Formula	Symmetry	System	Theory	Result	experimental value
cubic perovskite LaNiO3	-	j: 0.3, double counting: following, kelvin: 600	PBEsol+DMFT at 600 K with J = 0.3 eV	share of the density of states projected onto magnetic ions at the poorer gap edge in dynamical mean-field theory (0 if there is no gap or a wide band sets it) 0.0 %	-
CaHgIn	P63/mmc	-	r2SCAN	bulk elastic modulus 46 GPa	-
TiVMn	Imma	-	r2SCAN	theoretical density 5.91 g/cm3; atomisation energy per atom 4.33 eV/atom; electronic DOS g(EF) 0.412 per eV per atom	-
magnesium metaborate (MgB2O4)	C2221	-	r2SCAN	atomic volume 8.3 Å^3/atom	-
Ba2ThMoO6	I4/m	-	r2SCAN	atomic volume 15.9 Å^3/atom	-
RbScHfO4	C2/m	-	HSE06	formation energy -3.21 eV/atom	-
LaCrGe3	P63/mmc	-	PBE	atomic volume 19.2 Å^3/atom	volume = 19.20 Å³/atom (295 K, diffraction)
NiHf2Te2	I4/mmm	-	r2SCAN+rVV10	maximum magnetic moment on an individual atom 0.56 Bohr magnetons; magnetisation μ0M 0.00 T; magnitude of the spin polarisation P at the Fermi energy 0.0 %; E(lowest non-FM order) − E(FM) -4.9 meV per magnetic atom	-
LiV2O5	P21/m	-	r2SCAN+U	theoretical density 3.55 g/cm3; energy relative to the most stable decomposition products 44 meV atom⁻¹	-
AgTa(BO3)2	R-3	-	HSE06	net magnetic moment μ 0.00 μB/atom	-
Rb2FeAuF6	Fm-3m	-	r2SCAN+U	maximum magnetic moment on an individual atom 4.03 Bohr magnetons; magnetisation μ0M 0.00 T; E(lowest non-FM order) − E(FM) -20 meV per magnetic atom	-
Y3GaGe	Pmc21	-	r2SCAN	computed bandgap energy 0.00 eV	-